DFT results

## Sr-åkermanite (Sr₂MgSi₂O₇)
LDA results
average volume per atom: 13 A^3/atom
measured: volume = 13.81 Å³/atom (293 K, diffraction)

## D022 VPt₃ [I4/mmm]
GGA-PBEsol results
average volume per atom: 14 A^3/atom
measured: volume = 14.36 Å³/atom (diffraction)

## rock-salt BaTe
B3LYP results
average volume per atom: 46 A^3/atom
measured: volume = 42.62 Å³/atom (diffraction)

## cubic SrF₂
MACE-MPA-0 (a learned potential that was trained on PBE), at its own relaxed structure and not DFT's results
average volume per atom: 17 A^3/atom
measured: volume = 15.54 Å³/atom (diffraction)

## Ir
r2SCAN0 results
average volume per atom: 14 A^3/atom
measured: volume = 14.15 Å³/atom (diffraction)

## In6S7 [P21/m]
SCAN results
average volume per atom: 23 A^3/atom
measured: volume = 22.86 Å³/atom (diffraction)

## Y₅Pb₃ [P6₃/mcm]
r2SCANh results
average volume per atom: 29 A^3/atom

## spinel CdCr₂Se₄ [Fd-3m]
revPBE results
average volume per atom: 23 A^3/atom
measured: volume = 22.12 Å³/atom (diffraction)

## MoI₂ [Cmce]
LDA results
average volume per atom: 33 A^3/atom
measured: volume = 34.64 Å³/atom (diffraction)

## PbFCl-type BiOBr
RPBE results
remark: it relaxed far from the starting structure
average volume per atom: 28 A^3/atom
measured: volume = 20.64 Å³/atom (diffraction)

## zinc-blende AlP
rVV10 results
average volume per atom: 21 A^3/atom

## KInS₂ [C2/c]
BLYP results
average volume per atom: 31 A^3/atom
measured: volume = 27.91 Å³/atom (diffraction)

## Ni2VGa [Fm-3m]
r2SCAN0 results
average volume per atom: 13 A^3/atom
measured: volume = 12.23 Å³/atom (diffraction)

## marcasite-type OsP2 [Pnnm]
r2SCAN+D3 results
average volume per atom: 15 A^3/atom
measured: volume = 14.45 Å³/atom (120 K, diffraction)

## orthorhombic La₄Ni₃O₁₀ [Cmce]
BLYP results
average volume per atom: 13 A^3/atom
measured: volume = 12.16 Å³/atom (diffraction)

## Na2In2GeSe6 [Cc]
revTPSS results
average volume per atom: 30 A^3/atom
measured: volume = 28.33 Å³/atom (293 K, diffraction)